Computed values

SOGGA run on AlN [F-43m], -0.75% uniaxial strain along [111] finished: theoretical band gap E_g = 3.02 eV; vs lab value: unstrained AlN (zinc blende, F-43m): band gap 5.34 eV (indirect)
PBEsol0 run on SnSr4As [Cmcm] (remark: doubtful) finished: theoretical band gap E_g = 0.47 eV
GFN1-xTB (tight binding) run on rhombohedral WS2, +2.4% biaxial strain parallel to (0001) (remark: doubtful: it relaxed to a cell whose proportions differ from the given one's by over 8%) finished: theoretical band gap E_g = 1.26 eV; vs lab value: unstrained WS2 (3R, R3m): optical gap 2.07 eV
r2SCAN+D3(BJ) run on GaBrI2 [C2/m] finished: theoretical band gap E_g = 2.85 eV
PBEsol+DMFT run on GaAl3Mn4Ge4 [I4mm] finished: theoretical band gap E_g = 0.00 eV
PBEsol run on Na2GeBr4 [Cmmm] finished: theoretical band gap E_g = 2.69 eV
HSE06 run on NbTa6 [R-3] finished: theoretical band gap E_g = 0.00 eV
HSE06 run on NiAs2 [Pnnm], lattice parameters set to NiP2 values finished: theoretical band gap E_g = 0.00 eV; vs lab value: unstrained NiAs2 (β, rammelsbergite, marcasite type, Pnnm): band gap 0.05 eV (ceramic, approximate thermal gap from 400-500 K data, sintered sample, resistivity versus temperature)
HSE06 run on NaKRbCsS2 [Pmm2] finished: theoretical band gap E_g = 3.23 eV
MS0 run on V2TiSrO8 [P-3m1] finished: theoretical band gap E_g = 2.84 eV
HSE12s run on inverse perovskite Sr3NSb, -1% biaxial strain parallel to (001) finished: theoretical band gap E_g = 0.89 eV; vs lab value: Sr3NSb (Pm-3m): optical gap 1.15 eV (at an unstated temperature, by diffuse reflectance, on a powder)
HSE06 run on YNaAs2O7 [C2] finished: theoretical band gap E_g = 5.79 eV
rMS-RPBEl run on HfY2O3 [I4/mmm] finished: theoretical band gap E_g = 0.00 eV
HSE06 run on RhNb3 [Pm-3n], +1.5% biaxial (001) strain at constant perpendicular cell length finished: theoretical band gap E_g = 0.00 eV; vs lab value: unstrained RhNb3 (Pm-3n): band gap 0 eV (a metal, no gap)
M08-SO run on Ag2SrS2 [I4_1/amd], uniaxial [110] strain of +1% finished: theoretical band gap E_g = 4.82 eV
HSE06+D3(BJ) run on ScSb3STe5 [Pm] finished: theoretical band gap E_g = 0.44 eV
WC run on Co3InN [Pm-3m] finished: theoretical band gap E_g = 0.00 eV
HSE06 run on Ti3Mg5 [Pmmm], on the lattice of Ti3In5 finished: theoretical band gap E_g = 0.00 eV
AM05 run on TiCuZn [P4mm], on the lattice of TiRhZn finished: theoretical band gap E_g = 0.00 eV
GW (G₀W₀@r2SCAN) run on Y2S3 [P-3m1] finished: theoretical band gap E_g = 2.98 eV; vs lab value: Y2S3 (monoclinic, P21/m): band gap 2.58 eV
CAM-B3LYP run on B1 MgO, uniaxial [001] strain of -1% finished: theoretical band gap E_g = 10.02 eV; vs lab value: unstrained MgO (Fm-3m): band gap 7.8 eV (direct)
HSE06 run on ReSeS [P2/m] finished: theoretical band gap E_g = 0.00 eV; vs lab value: ReSeS (alloy, P-1): optical gap 1.39 eV (exciton peak in optical absorption)
DD-r2SCANH run on Ga2InP2Sb [Cm] finished: theoretical band gap E_g = 1.18 eV
HSE03 run on GaIrCu2 [P4/mmm] finished: theoretical band gap E_g = 0.00 eV